Crystal  Space group  Case  Method  Remark  Mean atomic volume [A^3/atom]  measured
defect chalcopyrite zinc thiogallate  -  -  PBE  -  21.8  -
monoclinic ordered Ta₀.₂₅Nb₀.₇₅Se₂  P2/m, no. 10  -  r²SCAN  -  22.5  -
Li2PdI6  I4/mmm  at 1 GPa  PBE  -  34.6  -
monoclinic ordered BeHf₀.₂₅Ti₀.₇₅Si  P2/m, no. 10  -  SevenNet-0 (machine-learned potential)  -  13.1  -
cubic ordered GaSb₀.₂₅As₀.₇₅  P4̄3m, no. 215  -  CHGNet 0.3.0 (machine-learned potential)  -  25.3  -
cubic cadmium pyrotantalate (Cd₂Ta₂O₇)  Fd3̄m, no. 227  -  PBEsol  -  12.7  volume = 12.71 Å³/atom (diffraction)
3C-aluminum nitride  -  +0.8% uniaxial strain along [111]  PBEsol  -  10.5  unstrained AlN (P63mc): volume = 10.43 Å³/atom (diffraction)
orthorhombic Mg₄FeIn  Cmcm, no. 63  -  PBE  -  20.8  -
In2GaPAs2  Cm  -2% biaxial strain in the (001) plane  LDA  -  24.2  -
Yb  Fm-3m  -  PBE  doubtful  34.7  Yb (P63/mmc): volume = 41.63 Å³/atom (diffraction)
Al2AsSb  P3m1  -  LDA  -  25.5  -
rhombohedral ordered Mg₀.₅Cd₀.₅Se  R3m, no. 160  +0.5% biaxial strain in the (10-10) plane  r²SCAN  -  27.7  -